Computed values

Crystal, Symmetry, lab value, Functional, Remark, Result
Al1 Fe3 Sc2, R-3m, -, DFT-r2SCAN, -, site magnetic moment (max.) 2.43 μ_B; magnetisation μ_0M 0.00 T; magnitude of the spin polarization at the Fermi level 0.00 %; E(lowest non-FM order) − E(FM) -26 meV per magnetic atom
Al1 Gd2 Os3, P6₃/mmc, -, DFT-r2SCAN, -, site magnetic moment (max.) 7.20 μ_B; magnetisation μ_0M 1.35 T; magnitude of the spin polarization at the Fermi level 38 %
Mn1 Os1, P-6m2, -, DFT-r2SCAN, -, site magnetic moment (max.) 3.28 μ_B; magnetisation μ_0M 0.00 T; magnitude of the spin polarization at the Fermi level 0.00 %; E(lowest non-FM order) − E(FM) -283 meV per magnetic atom
Hg2 Te2 Tm5, Cmce, -, r2SCAN+rVV10, 4f moments left out, site magnetic moment (max.) 0.07 μ_B; magnetisation μ_0M 0.04 T; magnitude of the spin polarization at the Fermi level 52 %; E(lowest non-FM order) − E(FM) 5 meV per magnetic atom
Cu3 Mn1, Pm-3m, -, DFT-r2SCAN, -, site magnetic moment (max.) 3.94 μ_B; magnetisation μ_0M 0.00 T; magnitude of the spin polarization at the Fermi level 0.00 %; E(lowest non-FM order) − E(FM) -58 meV per magnetic atom
Fe3 Zr1, R-3m, -, DFT-r2SCAN, -, site magnetic moment (max.) 2.63 μ_B; magnetisation μ_0M 1.22 T; magnitude of the spin polarization at the Fermi level 15 %; E(lowest non-FM order) − E(FM) 79 meV per magnetic atom
lithium ferrophosphate (LiFePO₄), Pnma, "ordered moment = 3.8 μB (olivine, for Fe, neutron diffraction), saturation moment per atom = 0.6286 μB (orthorhombic olivine, single crystal, in a saturating field, 5 K, pulsed-field magnetization)", r2SCAN+U, -, site magnetic moment (max.) 3.46 μ_B; magnetisation μ_0M 0.00 T; E(lowest non-FM order) − E(FM) -13 meV per magnetic atom
Co3In2O8, C2/m, -, DFT-r2SCAN, the magnetic order is undecided, site magnetic moment (max.) 0.32 μ_B; magnetisation μ_0M 0.09 T; magnitude of the spin polarization at the Fermi level 100 %; E(lowest non-FM order) − E(FM) 3 meV per magnetic atom
Ba6 Ni5 O15, R32, -, DFT-r2SCAN, the magnetic order is undecided, site magnetic moment (max.) 1.62 μ_B; magnetisation μ_0M 0.06 T; E(lowest non-FM order) − E(FM) 0.0 meV per magnetic atom
Ge1 Sb2 Ti4, I4/mcm, -, DFT-r2SCAN, the magnetic order is undecided, site magnetic moment (max.) 0.40 μ_B; magnetisation μ_0M 0.00 T; magnitude of the spin polarization at the Fermi level 0.00 %; E(lowest non-FM order) − E(FM) -4 meV per magnetic atom
Sr2CuN2, I4/mmm, -, DFT-r2SCAN, the magnetic order is undecided, site magnetic moment (max.) 0.27 μ_B; magnetisation μ_0M 0.00 T; magnitude of the spin polarization at the Fermi level 0.00 %; E(lowest non-FM order) − E(FM) -2 meV per magnetic atom
chromium selenide bromide (CrSeBr), Pmmn, -, r2SCAN+rVV10, the magnetic order is undecided, site magnetic moment (max.) 2.91 μ_B; magnetisation μ_0M 0.49 T; E(lowest non-FM order) − E(FM) 0.0 meV per magnetic atom
Ga4 Mn5 Zn1, P-1, -, DFT-r2SCAN, -, site magnetic moment (max.) 3.49 μ_B; magnetisation μ_0M 0.00 T; magnitude of the spin polarization at the Fermi level 0.00 %; E(lowest non-FM order) − E(FM) -34 meV per magnetic atom
Rh2 Sc3 Y2, C2/m, -, DFT-r2SCAN, -, site magnetic moment (max.) 0.09 μ_B; magnetisation μ_0M 0.06 T; magnitude of the spin polarization at the Fermi level 23 %; E(lowest non-FM order) − E(FM) 4 meV per magnetic atom
Hf1 O4 V1, P2/c, -, r2SCANh, the magnetic order is undecided, site magnetic moment (max.) 0.77 μ_B; magnetisation μ_0M 0.00 T; E(lowest non-FM order) − E(FM) -1 meV per magnetic atom
Cu2Nb2O7, C2/c, -, r2SCAN+U, -, site magnetic moment (max.) 0.71 μ_B; magnetisation μ_0M 0.00 T; E(lowest non-FM order) − E(FM) -5 meV per magnetic atom
Cu1 Ga1 Sr2, R3m, -, DFT-r2SCAN, the magnetic order is undecided, site magnetic moment (max.) 0.02 μ_B; magnetisation μ_0M 0.02 T; magnitude of the spin polarization at the Fermi level 38 %
CuRuO4, Cmmm, -, DFT-r2SCAN, -, site magnetic moment (max.) 0.65 μ_B; magnetisation μ_0M 0.00 T; magnitude of the spin polarization at the Fermi level 0.00 %; E(lowest non-FM order) − E(FM) -33 meV per magnetic atom
Sc2Zn3, Cmcm, -, DFT-r2SCAN, the magnetic order is undecided, site magnetic moment (max.) 0.24 μ_B; magnetisation μ_0M 0.00 T; magnitude of the spin polarization at the Fermi level 0.00 %; E(lowest non-FM order) − E(FM) -2 meV per magnetic atom
Ir1 O4 Pd1, P2/m, -, DFT-r2SCAN, -, site magnetic moment (max.) 0.43 μ_B; magnetisation μ_0M 0.00 T; magnitude of the spin polarization at the Fermi level 0.00 %; E(lowest non-FM order) − E(FM) -33 meV per magnetic atom
Li2 O6 Ti3, Fddd, -, DFT-r2SCAN, the magnetic order is undecided, site magnetic moment (max.) 0.41 μ_B; magnetisation μ_0M 0.20 T; magnitude of the spin polarization at the Fermi level 39 %; E(lowest non-FM order) − E(FM) 0.0 meV per magnetic atom
Na1 O4 V2, Pmmn, -, r2SCAN+U, the magnetic order is undecided, site magnetic moment (max.) 1.37 μ_B; magnetisation μ_0M 0.42 T; E(lowest non-FM order) − E(FM) 0.0 meV per magnetic atom
Ni1 O10 Se2 V2, P-1, -, r2SCAN+U, -, site magnetic moment (max.) 1.70 μ_B; magnetisation μ_0M 0.00 T; E(lowest non-FM order) − E(FM) -1 meV per magnetic atom
Ba3SnN, P63/mmc, -, DFT-HSE06, the magnetic order is undecided, site magnetic moment (max.) 0.48 μ_B; magnetisation μ_0M 0.06 T; E(lowest non-FM order) − E(FM) 11 meV per magnetic atom
Sr₂MnSi₂O₇ melilite, -, -, r2SCAN+U, -, site magnetic moment (max.) 4.05 μ_B; magnetisation μ_0M 0.00 T; E(lowest non-FM order) − E(FM) -2 meV per magnetic atom
Ti3Sn, Pm-3n, -, DFT-r2SCAN, -, site magnetic moment (max.) 0.84 μ_B; magnetisation μ_0M 0.56 T; magnitude of the spin polarization at the Fermi level 2 %; E(lowest non-FM order) − E(FM) 19 meV per magnetic atom
Mg2 Sc2 Zn1, I4/mmm, -, r2SCAN+rVV10, -, site magnetic moment (max.) 0.20 μ_B; magnetisation μ_0M 0.00 T; magnitude of the spin polarization at the Fermi level 0.00 %; E(lowest non-FM order) − E(FM) -7 meV per magnetic atom
Ga1 Gd3 O6, Cmc2₁, -, DFT-r2SCAN, the magnetic order is undecided, site magnetic moment (max.) 6.86 μ_B; magnetisation μ_0M 0.00 T; E(lowest non-FM order) − E(FM) -3 meV per magnetic atom
Cl4 Mn1 Zn1, R-3m, -, r2SCAN+U+rVV10, -, site magnetic moment (max.) 4.47 μ_B; magnetisation μ_0M 0.00 T; E(lowest non-FM order) − E(FM) -2 meV per magnetic atom
manganese monouranate (MnUO₄), Imma, -, r2SCAN+U, -, site magnetic moment (max.) 4.12 μ_B; magnetisation μ_0M 0.75 T; E(lowest non-FM order) − E(FM) 5 meV per magnetic atom
chromium(III) tantalate (CrTaO₄), I4₁md, -, DFT-r2SCAN, -, site magnetic moment (max.) 2.40 μ_B; magnetisation μ_0M 0.00 T; E(lowest non-FM order) − E(FM) -3 meV per magnetic atom
Mg30NbVO32, P4/mmm, -, r2SCAN+U, -, site magnetic moment (max.) 2.23 μ_B; magnetisation μ_0M 0.00 T; E(lowest non-FM order) − E(FM) -4 meV per magnetic atom